DFT results

MACE-MPA-0 (machine-learned potential) gives tetragonal CrLa$_2$O$_6$V (No. 123) a volume of 12 Å³ per atom.
DFT (LDA) gives trigonal C$_3$Ge$_2$Pb (No. 156) (-0.75% strain applied along the [0001] axis) a volume of 13 Å³ per atom.
DFT-r2SCAN gives cubic ordered AlP$_{0.25}$As$_{0.75}$ (No. 215) (-1% strain applied along the [001] axis) a volume of 22 Å³ per atom.
In experiments on HNaO (P21/m) at ambient pressure, the volume is 10.98 Å³/atom (diffraction). DFT-PBE predicts that alpha-HNaO (No. 63) (at a pressure of 6 GPa) has a volume of 9 Å³ per atom.
DFT-PBEsol predicts that orthorhombic Ag$_{12}$SbSn$_3$ (No. 25) (+1.6% strain applied along the [001] axis) has a volume of 18 Å³ per atom.
In the lab, Gd (P63/mmc) shows a volume of 33.10 Å³/atom (diffraction). DFT-PBEsol predicts that hcp Gd (No. 194) has a volume of 31 Å³ per atom.
EAM (force field) predicts that NiCo5Pd2 (P3m1) (+3% biaxial strain in the (0001) plane) has a volume of 13 Å³ per atom.
DFT-r2SCAN gives rhombohedral Cu$_3$Ni$_3$Sn$_2$ (No. 160) a volume of 13 Å³ per atom.
DFT (LDA) predicts that monoclinic ordered NiGe$_{0.5}$Si$_{0.5}$ (No. 11) (under biaxial strain of +1% in the (001) plane) has a volume of 12 Å³ per atom.
MACE-MPA-0 (machine-learned potential) predicts that tetragonal Co$_3$Fe$_4$Rh (No. 123) has a volume of 12 Å³ per atom.
r2SCAN+SOC gives BaCaTi2O6 (P4/mmm) (+1% uniaxial strain along [001]) a volume of 12 Å³ per atom.
PET-OMat-S (machine-learned potential) predicts that orthorhombic ordered WGe$_{0.5}$Si$_{1.5}$ (No. 74) (at a pressure of 3 GPa) has a volume of 14 Å³ per atom.
PET-OMat-S (machine-learned potential) predicts that cubic F$_6$K$_2$Sn (No. 225) has a volume of 18 Å³ per atom.
MACE-MPA-0 (machine-learned potential) predicts that Sn4S5Se3 (Cm) has a volume of 25 Å³ per atom.
DFT-PBEsol predicts that rhombohedral perovskite AlBiO$_3$ has a volume of 11 Å³ per atom.
PW91 gives monoclinic ordered CdS$_{0.5}$Se$_{0.5}$ (No. 12) a volume of 22 Å³ per atom.